Crystal	Space group	System	Method	Remark	Result	measured
Ge3Si	P-6m2	+1% uniaxial strain along [0001]	PET-OMAD-S (machine-learned potential)	-	lowest optical phonon at the zone centre (negative if imaginary) 51.60 cm⁻¹	-
orthorhombic CaSi	Cmcm	at the lattice parameters of SrSi	PET-OMat-S (machine-learned potential)	-	lowest optical phonon at the zone centre (negative if imaginary) 108.5 cm⁻¹	-
rhombohedral HgPbS2	R3m	-	rev-vdW-DF2	-	lowest optical phonon at the zone centre (negative if imaginary) 19.35 cm⁻¹	-
ZrPdS4	P2/m	-	vdW-DF-C09	-	lowest optical phonon at the zone centre (negative if imaginary) -97.10 cm⁻¹	-
Mg2HgZnO4	P4mm	-	MACE-MPA-0 (machine-learned potential)	-	lowest optical phonon at the zone centre (negative if imaginary) 48.33 cm⁻¹	-
matlockite-type BiBrO	-	+2.4% biaxial strain in (001), no Poisson relaxation	PBE+D3(BJ)	-	lowest optical phonon at the zone centre (negative if imaginary) 38.02 cm⁻¹; mean electronic relative permittivity 6.670; long-wavelength refractive index (mean over directions) 2.583; birefringence (extraordinary less ordinary index) -0.435	BiBrO (layered BiBrO, P4/nmm): refractive index 2.2 (nanostructure, at 1550 nm, in the basal plane, spectral ellipsometry)
monoclinic Al4AsP2Sb	Cm	-	PET-MAD-S 1.6 (machine-learned potential)	-	lowest optical phonon at the zone centre (negative if imaginary) 69.86 cm⁻¹	-
rhombohedral NaSbTe2	R-3m	ε = +3.6% along [0001], all other strain components zero	PBE+D3(BJ)	doubtful	lowest optical phonon at the zone centre (negative if imaginary) 83.08 cm⁻¹	-
trigonal Se	P3121	-	PBE+D3(BJ)+SOC	-	lowest optical phonon at the zone centre (negative if imaginary) 127.3 cm⁻¹	-
monoclinic PtSnTe4	C2/m	-	PBE+D3(BJ)	-	lowest optical phonon at the zone centre (negative if imaginary) 52.75 cm⁻¹	-
monoclinic HgO6Y2Zr	P21/c	-	MACE-MPA-0+D3(BJ) (machine-learned potential)	-	lowest optical phonon at the zone centre (negative if imaginary) 50.57 cm⁻¹	-
PbSi9	I-4m2	-	GFN1-xTB (tight binding)	-	lowest optical phonon at the zone centre (negative if imaginary) 38.85 cm⁻¹	-
orthorhombic CoCuSn2	Pmn21	-	PET-OMat-S (machine-learned potential)	-	lowest optical phonon at the zone centre (negative if imaginary) 65.19 cm⁻¹	-
tetragonal CaO6PbTi2	P4mm	at p = 10 GPa	DFT (PBE)	-	lowest optical phonon at the zone centre (negative if imaginary) 28.95 cm⁻¹; mean electronic relative permittivity 6.818; long-wavelength refractive index (mean over directions) 2.611	-
ClNZr	-	two-dimensional (2D) nanosheet, both in-plane lattice constants changed by +2.4%	DFT (PBEsol)	-	lowest optical phonon at the zone centre (negative if imaginary) 73.11 cm⁻¹	-
KTaO3	Pm-3m	+1.6% biaxial strain in the (001) plane, other dimensions held	DFT (PBEsol)	-	lowest optical phonon at the zone centre (negative if imaginary) -143.9 cm⁻¹; mean electronic relative permittivity 5.628; long-wavelength refractive index (mean over directions) 2.372; birefringence (extraordinary less ordinary index) -0.013	unstrained KTaO3 (Pm-3m): electronic permittivity 4.3 (single crystal, infrared reflectivity); unstrained KTaO3 (cubic perovskite, Pm-3m): refractive index 2.24 (at 633 nm, 298 K)
ZnSiN2	P3m1	-	optB88-vdW	-	lowest optical phonon at the zone centre (negative if imaginary) 170.7 cm⁻¹	-
orthorhombic MnO3Ti	Imma	-	rigid-ion Morse (force field)	not the ground state	lowest optical phonon at the zone centre (negative if imaginary) -58.31 cm⁻¹	-
trigonal Cu6S5Se	P3m1	-	MACE-MPA-0 (machine-learned potential)	-	lowest optical phonon at the zone centre (negative if imaginary) 30.70 cm⁻¹	-
monoclinic AuBiS4	P2/m	-	SevenNet-l3i5 (machine-learned potential)	-	lowest optical phonon at the zone centre (negative if imaginary) 16.29 cm⁻¹	-
hcp Ag	-	(0001)-plane biaxial strain: -1.5%	EAM (force field)	-	lowest optical phonon at the zone centre (negative if imaginary) 75.10 cm⁻¹	-
trigonal Cd4MnS5	P3m1	-	SevenNet-l3i5 (machine-learned potential)	-	lowest optical phonon at the zone centre (negative if imaginary) 15.79 cm⁻¹	-
monoclinic AlGaInN3	Cm	-	DFT (PBE)	-	lowest optical phonon at the zone centre (negative if imaginary) 87.51 cm⁻¹	-
tetragonal FH2Sc	P4/mmm	at the lattice parameters of InH2F	PW91	-	lowest optical phonon at the zone centre (negative if imaginary) -412.6 cm⁻¹	-
trigonal Ge2O8SiW	P3	-	SevenNet-0 (machine-learned potential)	-	lowest optical phonon at the zone centre (negative if imaginary) -121.2 cm⁻¹	-
SnO2	P42/nmc	-	LAK	-	lowest optical phonon at the zone centre (negative if imaginary) -44.00 cm⁻¹	-
willemite-II N4Si3	I-43d	ε = +2% along [111], all other strain components zero	GFN1-xTB (tight binding)	-	lowest optical phonon at the zone centre (negative if imaginary) 235.2 cm⁻¹	-
rhombohedral As5Br4ClSr10	R-3m	-	PET-OMat-S (machine-learned potential)	-	lowest optical phonon at the zone centre (negative if imaginary) 14.49 cm⁻¹	-
rhombohedral LiNb2O6Rb	R3	-	MACE-MPA-0 (machine-learned potential)	-	lowest optical phonon at the zone centre (negative if imaginary) 68.32 cm⁻¹	-
ScN	P63mc	on the lattice of InN	r2SCAN meta-GGA	-	lowest optical phonon at the zone centre (negative if imaginary) 173.7 cm⁻¹	-
orthorhombic O4SiSn	Fmmm	-	MACE-MPA-0 (machine-learned potential)	-	lowest optical phonon at the zone centre (negative if imaginary) -171.8 cm⁻¹	-
rock salt LaS	-	(001)-plane biaxial strain: +1%	PET-OMat-S (machine-learned potential)	-	lowest optical phonon at the zone centre (negative if imaginary) 238.2 cm⁻¹	-